HSE gives MnO2 (Pbcn) a largest atomic magnetic moment of 2.52 μB, a Js of 0.00 T and an energy gain of the FM state over the most stable alternative spin configuration of -16 meV per magnetic atom. In the lab, MnO2 (P42/mnm) shows an ordered moment of 2.34 μB (for Mn).

r²SCAN predicts that MnAlSi (P4/nmm) has a largest atomic magnetic moment of 2.20 μB, a Js of 0.60 T, a modulus of the electron spin polarization P(EF) of 25 % and an energy gain of the FM state over the most stable alternative spin configuration of 21 meV per magnetic atom.

r2SCAN+U predicts that trigonal NaCrSe2O6 (P3, #143) (remark: the magnetic order is undecided) has a largest atomic magnetic moment of 2.46 μB, a Js of 0.08 T and an energy gain of the FM state over the most stable alternative spin configuration of 0.0 meV per magnetic atom.

r²SCAN gives trigonal W7Ti2La4O27 (P321, #150) (remark: the magnetic order is undecided) a largest atomic magnetic moment of 0.25 μB, a Js of 0.00 T, a modulus of the electron spin polarization P(EF) of 0.00 % and an energy gain of the FM state over the most stable alternative spin configuration of -0.8 meV per magnetic atom.

r²SCAN predicts that monoclinic RuGaO4 (P2_1/c, #14) has a largest atomic magnetic moment of 1.40 μB, a Js of 0.00 T and an energy gain of the FM state over the most stable alternative spin configuration of -157 meV per magnetic atom.

HSE predicts that orthorhombic CuGe2O5 (Pmma, #51) has a largest atomic magnetic moment of 0.77 μB, a Js of 0.00 T and an energy gain of the FM state over the most stable alternative spin configuration of -11 meV per magnetic atom.

r2SCAN+U predicts that tetragonal MoCuBa2O6 (I4/mmm, #139) has a largest atomic magnetic moment of 0.72 μB, a Js of 0.00 T and an energy gain of the FM state over the most stable alternative spin configuration of -23 meV per magnetic atom.

r²SCAN predicts that cubic MoTi2Zr (Fm-3m, #225) has a largest atomic magnetic moment of 0.82 μB, a Js of 0.42 T and a modulus of the electron spin polarization P(EF) of 25 %.

r²SCAN gives trigonal Mg2LiN2 (P-3m1, #164) a largest atomic magnetic moment of 0.44 μB, a Js of 0.22 T, a modulus of the electron spin polarization P(EF) of 100 % and an energy gain of the FM state over the most stable alternative spin configuration of 21 meV per magnetic atom.

r²SCAN predicts that A15 Nb3Ge (Pm-3n) (remark: the magnetic order is undecided) has a largest atomic magnetic moment of 0.09 μB, a Js of 0.09 T, a modulus of the electron spin polarization P(EF) of 9 % and an energy gain of the FM state over the most stable alternative spin configuration of 1 meV per magnetic atom.

r²SCAN predicts that cubic Cr2CdTe4 (Fd-3m, #227) has a largest atomic magnetic moment of 3.18 μB, a Js of 0.35 T and an energy gain of the FM state over the most stable alternative spin configuration of 18 meV per magnetic atom.

r²SCAN gives orthorhombic Ni3SeS2 (Imm2, #44) a largest atomic magnetic moment of 0.56 μB, a Js of 0.09 T and a modulus of the electron spin polarization P(EF) of 12 %.

r2SCAN+rVV10 predicts that orthorhombic Mg2CuSe6 (Pnnm, #58) (remark: the magnetic order is undecided) has a largest atomic magnetic moment of 0.15 μB, a Js of 0.03 T, a modulus of the electron spin polarization P(EF) of 22 % and an energy gain of the FM state over the most stable alternative spin configuration of 0.0 meV per magnetic atom.

r²SCAN gives tetragonal Ag2Li5As (P4/mmm, #123) a largest atomic magnetic moment of 0.06 μB, a Js of 0.05 T, a modulus of the electron spin polarization P(EF) of 15 % and an energy gain of the FM state over the most stable alternative spin configuration of 5 meV per magnetic atom.

r²SCAN gives rhombohedral Ta2InSe4 (R-3m, #166) (remark: the magnetic order is undecided) a largest atomic magnetic moment of 0.09 μB, a Js of 0.03 T, a modulus of the electron spin polarization P(EF) of 24 % and an energy gain of the FM state over the most stable alternative spin configuration of 0.0 meV per magnetic atom.

r²SCAN predicts that Lu5Th3V5WRe2B32 (Pm) has a largest atomic magnetic moment of 0.92 μB, a Js of 0.00 T and a modulus of the electron spin polarization P(EF) of 25 %.

r2SCAN+U gives rutile-type FeO2 a largest atomic magnetic moment of 3.28 μB, a Js of 0.00 T and an energy gain of the FM state over the most stable alternative spin configuration of -101 meV per magnetic atom.

r²SCAN gives tetragonal AlCo6Ge (P4/mmm, #123) a largest atomic magnetic moment of 1.98 μB, a Js of 1.18 T, a modulus of the electron spin polarization P(EF) of 15 % and an energy gain of the FM state over the most stable alternative spin configuration of 150 meV per magnetic atom.

r²SCAN predicts that cubic Be4Cu3Co (Im-3m, #229) has a largest atomic magnetic moment of 1.33 μB, a Js of 0.21 T, a modulus of the electron spin polarization P(EF) of 17 % and an energy gain of the FM state over the most stable alternative spin configuration of 24 meV per magnetic atom.

r²SCAN gives tetragonal CoFe3 (P4/mmm, #123) a largest atomic magnetic moment of 2.87 μB, a Js of 2.48 T, a modulus of the electron spin polarization P(EF) of 18 % and an energy gain of the FM state over the most stable alternative spin configuration of 220 meV per magnetic atom. In the lab, CoFe3 (phase not stated) shows a saturation magnetisation of 2.504 T (298 K).

r2SCAN+U+rVV10 gives LiMg2FeO4 (Pmn21) a largest atomic magnetic moment of 3.79 μB, a Js of 0.00 T and an energy gain of the FM state over the most stable alternative spin configuration of -3 meV per magnetic atom.

r2SCAN+U gives monoclinic NiLiO2 (C2/m, #12) (remark: the magnetic order is undecided) a largest atomic magnetic moment of 0.94 μB, a Js of 0.12 T and an energy gain of the FM state over the most stable alternative spin configuration of -59 meV per magnetic atom.

r2SCAN+U predicts that tetragonal VTaBa2O6 (I4/mmm, #139) has a largest atomic magnetic moment of 1.51 μB, a Js of 0.00 T and an energy gain of the FM state over the most stable alternative spin configuration of -28 meV per magnetic atom.

r²SCAN predicts that Sc8Zn3B12 (Imm2) (remark: the magnetic order is undecided) has a largest atomic magnetic moment of 0.13 μB, a Js of 0.01 T, a modulus of the electron spin polarization P(EF) of 4 % and an energy gain of the FM state over the most stable alternative spin configuration of 2 meV per magnetic atom.

r2SCAN+U gives rhombohedral BaMn2As2O8 (R-3, #148) a largest atomic magnetic moment of 4.22 μB, a Js of 0.00 T and an energy gain of the FM state over the most stable alternative spin configuration of -52.3 meV per magnetic atom.

r²SCAN gives tetragonal PdFe2 (I4/mmm, #139) a largest atomic magnetic moment of 3.08 μB, a Js of 1.88 T, a modulus of the electron spin polarization P(EF) of 72 % and an energy gain of the FM state over the most stable alternative spin configuration of 10 meV per magnetic atom.

HSE gives Ca3Cr2O8 (C2/c) (remark: the magnetic order is undecided) a largest atomic magnetic moment of 0.76 μB, a Js of 0.00 T and an energy gain of the FM state over the most stable alternative spin configuration of -0.7 meV per magnetic atom.

r2SCAN+U gives orthorhombic InFeO3 (Pnma, #62) a largest atomic magnetic moment of 3.95 μB, a Js of 0.00 T and an energy gain of the FM state over the most stable alternative spin configuration of -183 meV per magnetic atom.

r2SCAN+U gives Sm4Cu3MoO12 (P21/m) (remark: 4f moments left out) a largest atomic magnetic moment of 0.65 μB, a Js of 0.00 T and an energy gain of the FM state over the most stable alternative spin configuration of -30 meV per magnetic atom.

r2SCAN+rVV10 predicts that tetragonal Al38CdTiSb40 (P-42m, #111) (remark: the magnetic order is undecided) has a largest atomic magnetic moment of 0.85 μB, a Js of 0.00 T, a modulus of the electron spin polarization P(EF) of 16 % and an energy gain of the FM state over the most stable alternative spin configuration of 0.0 meV per magnetic atom.

r2SCAN+U predicts that tetragonal perovskite VPbO3 has a largest atomic magnetic moment of 0.71 μB, a Js of 0.00 T and an energy gain of the FM state over the most stable alternative spin configuration of -16 meV per magnetic atom.

r²SCAN gives FeCo3 (P4/mmm) a largest atomic magnetic moment of 2.99 μB, a Js of 2.23 T, a modulus of the electron spin polarization P(EF) of 69 % and an energy gain of the FM state over the most stable alternative spin configuration of 150 meV per magnetic atom.